Sc3AlInN5 in Cm, #8, neutral vacancy on the Sc sublattice (site 3 of 3), 30-atom host supercell, chemical potentials taken from the elemental phases
functional: PBE
formation energy: 8.65 eV

O3-NaScO2, Sc-site Pb, substituted fraction x = 1/7
functional: r2SCAN
net spin moment of the cell: 1 μB
largest spin moment on one atom: 0.248 μB

MgAl in R-3m, #166, Al-site Sn, substituted fraction x = 1/16
functional: PBE
density of states within about 0.4 eV of the Fermi level: 0.439 states/eV per atom

(010)-oriented Al3GaP4 surface in Cm, #8, film thickness 3.9 Å
functional: PBE+D3(BJ)
ionization potential: 5.78 eV

(100)-oriented VNbO4 surface in I-4m2, #119, film thickness 3.9 Å
functional: PBEsol
remark: doubtful: it includes the strain energy of another functional's geometry
surface energy: 0.71 J/m²

(010)-oriented TiTa surface in Cmmm, #65, film thickness 11.5 Å
functional: RPBE
remark: doubtful: it includes the strain energy of another functional's geometry
surface energy: 2.09 J/m²

AuAg9In2 in P4/mmm, #123, neutral Au-on-In antisite, 24-site supercell
functional: r2SCAN
mean outward shift of the defect site's first shell of neighbours: -0.020 Å
largest shift of a host atom: 0.033 Å

TiMoN2 in P-3m1, #164
functional: LDA
remark: doubtful
density of states within about 0.2 eV of the Fermi level: 0.264 states/eV per atom

Y2ScInN4 in P4mm, (110) surface, 4.7 Å film
functional: PBEsol
electron affinity: 2.53 eV

YAlO3 (yttrium orthoaluminate) in R-3c, #167
functional: PBE
volume: 10.4 Å³ per atom
experimental value: YAlO3 (P63/mmc): volume 12.34 Å³/atom (diffraction)

fluorite-type CoSi2 in Fm-3m, (111) surface, 15.3 Å film
functional: PBEsol
work function: 5.14 eV
experimental value: CoSi2 (Fm-3m): work function 4.77 eV (photoemission in ultrahigh vacuum)

(100)-oriented Pb5S4Se surface in Immm, #71, film thickness 6.4 Å
functional: PET-OMAD-S (machine-learned potential)
surface energy: 0.66 J/m²

CoAs (cobalt arsenide) in Pnma, #62, As-site Ga, substituted fraction x = 1/16
functional: PBE
lattice constant a: 5.264 Å
lattice constant b: 3.489 Å
lattice constant c: 5.841 Å
mean distance from the doped site to its 6 nearest neighbours: 2.475 Å
change in volume per atom: -0.436 %

YNbO4 (yttrium niobate) in P2/c, #13
functional: r2SCAN
lattice constant a: 5.108 Å
lattice constant b: 5.432 Å
lattice constant c: 5.313 Å
density: 5.566 g/cm³
mean distance to the nearest neighbour: 1.969 Å
β of the conventional cell: 95.67 °
experimental value: YNbO4 (β-fergusonite, C2/c): density 5.57 g/cm³ (calculated from cell)

ZrSnTe10, free-standing 2D crystal
functional: r2SCAN
remark: doubtful
work function: 5.20 eV

In3P2Sb in Imm2, #44
functional: PET-OMat-S (machine-learned potential)
formation energy: -0.16 eV per atom

AlZn in P-6m2, #187, Al-site In, substituted fraction x = 1/18
functional: PBE+D3
remark: doubtful: it includes the strain energy of another functional's geometry
substitution energy: 0.64 eV

TaWO4 in Cmmm, #65
functional: PBE
volume: 11.7 Å³ per atom

WRuIr2O8 in Cmmm, #65, neutral vacancy on the Ir sublattice, 24-atom host supercell, chemical potentials taken from the elemental phases
functional: LAK
remark: doubtful: it includes the strain energy of another functional's geometry
formation energy: 2.08 eV

(11-20)-oriented Si2CGe surface in P3m1, #156, film thickness 6.8 Å
functional: PBEsol
ionization potential: 4.48 eV

NbSe2Br2, Nb-site Ti in a sheet, substituted fraction x = 1/6
functional: PBEsol
electron affinity: 4.68 eV

TaNbN2 in P-6m2, neutral Nb vacancy, 36-atom cell
functional: LDA
density of states within about 0.4 eV of the Fermi level: 0.214 states/eV per atom

CuPt-ordered InGaSb2 in R3m
functional: PBEsol
lattice constant a: 4.467 Å
lattice constant c: 21.94 Å
density: 5.624 g/cm³
mean distance to the nearest neighbour: 2.694 Å
shortest distance between two atoms: 2.647 Å

In3GaP4 in P-4m2, #115, neutral vacancy on the P sublattice (next to 4 In), 32-atom supercell, +1.6% in-plane biaxial strain, (001)-oriented in the ordered crystal's frame, pure-element reservoirs
functional: PBE
formation energy: 2.43 eV

HfGe2Si3N8 in Pm, #6
functional: PBEsol
volume: 12.0 Å³ per atom

ScInGa2O6 in R3, Pb substituting for In, 1 in 4
functional: vdW-DF2
remark: doubtful: it includes the strain energy of another functional's geometry
substitution energy: 2.20 eV

(100)-oriented CSi2 surface in Imma, #74, film thickness 7.7 Å
functional: non-SCC DFTB (tight binding)
surface energy: 0.76 J/m²

(100)-oriented In2Ga3As5 surface in C2, #5, film thickness 9.2 Å
functional: PBEsol
ionization potential: 4.68 eV

WFeCo2P2 in Pmn2_1, #31
functional: MACE-MPA-0 (machine-learned potential)
bulk modulus: 209 GPa

HfZrTi2O8 in Pm, #6
functional: PBEsol
mean distance from Hf to its 7 nearest neighbours: 2.126 Å
mean distance from Zr to its 7 nearest neighbours: 2.140 Å

CdV2O6 (cadmium metavanadate) in C2/m, #12, (010) surface plane, film thickness 5.4 Å
functional: PBE+D2
ionization potential: 7.51 eV

ZrTi4N5 in I4/m, #87
functional: r2SCAN
formation energy: -1.90 eV per atom